First-principles data

With PBEsol, we obtain for rock-salt VC (Fm-3m) a volume of 8.8 Å³/atom. Measurements on it find a volume of 9.14 Å³/atom (diffraction).

With PBEsol, we obtain for Cs2LiSbCl6 (P4/mmm, tetragonal) (P4/mmm-ordered, unlike-pair fraction 67%) a ΔE vs. Fm-3m order of 37.00 meV/atom.

With PBE, we obtain for BeZnO2 (P3m1, trigonal) (-1.5% isotropic strain within the (0001) plane) an ε_⊥ (normal to the (0001) plane) of 0.760 %.

With EAM (force field), we obtain for A15 Mo3Pt (Pm-3n) (-1% biaxial strain in the (111) plane) a volume of 15.9 Å³/atom. Experimentally, unstrained Mo3Pt (Pm-3n) has a volume of 15.50 Å³/atom (diffraction).

Calculations on Ni3CdN (Pm-3m, cubic) with r²SCAN yield a volume of 11.2 Å³/atom. Experimentally, Ni3CdN (Pm-3m) has a volume of 11.40 Å³/atom (diffraction).

Calculations on Sn2SeTe (P4/mmm, tetragonal) (external pressure of 1.5 GPa) with PET-OMat-S (machine-learned potential) yield a Hill shear modulus of 21.29 GPa, a Young's modulus E in the Hill approximation of 56.10 GPa, a C11 of 80.41 GPa, a C12 of 61.74 GPa, a C13 of 12.33 GPa and a C33 of 127.9 GPa.

With PBEsol, we obtain for KLaSn2O6 (P4/mmm) a volume of 13.4 Å³/atom.

With RPBE, we obtain for PtAu (Imma, orthorhombic) a ΔE_f of 0.08 eV/atom.